Simulation summary

Formula  Symmetry  Case  Theory  Remark  Highest zone-center phonon frequency [cm-1]  expt.
TiCoCuGa  F-43m, #216  at 4 GPa  DFT-PBEsol  without LO-TO splitting  273  -
clausthalite (PbSe)  -  biaxially strained by +2.4% in the (110) plane  PET-OMAD-S (machine-learned potential)  without LO-TO splitting  54  unstrained PbSe (Fm-3m): zone-centre TO phonon 44 cm⁻¹ (300 K)
LiAgB2Te4  I-4, #82  -  DFT-PBEsol  without LO-TO splitting  537  -
LaScN2  P3m1  -  DFT-PBEsol  without LO-TO splitting  544  -
Ba2LuPO6  Fm-3m, #225  biaxially strained by +0.8% in the (001) plane  optPBE-vdW  without LO-TO splitting  706  -
Nb2MoCo  P4/mmm  +3.6% uniaxial strain along [001]  DFT-PBEsol  without LO-TO splitting  234  -
Sc5Y3N8  R-3m, #166  -  DFT-PBEsol  without LO-TO splitting  608  -
CdZn5S4Se2  P3m1, #156  -  DFT-HSE06  without LO-TO splitting  338  -
SrCaMgPAs  Cmc21  at 0.5 GPa  MACE-MPA-0 (machine-learned potential)  without LO-TO splitting  302  -
γ-Mg2GeO4  -  biaxially strained by -1% in the (001) plane  DFT-PBEsol  without LO-TO splitting  757  unstrained Mg2GeO4 (Fd-3m): highest zone-centre phonon 777 cm⁻¹ (powder, Raman)
KTiF5  Immm, #71  -  DFT-PBEsol  without LO-TO splitting  649  -
Ca2In2S5  P-3m1  +1.6% biaxial strain in the (0001) plane  vdW-DF2  without LO-TO splitting  361  -
Al2RuPd  Fm-3m, #225  lattice fixed to that of Hf2RuPd  DFT-PBEsol  without LO-TO splitting  196  -
BaAg2Sn2  I4/mmm  +0.75% biaxial strain in the (100) plane  DFT-PBEsol  without LO-TO splitting  152  -
CuC2N2Se2  P-1, #2  lattice fixed to that of CuC2N2S2  r²SCAN+D3(BJ)  without LO-TO splitting  2194  -
Ca3SiO5  P-43m, #215  lattice fixed to that of Ca3GeO5  DFT-PBEsol  without LO-TO splitting  873  -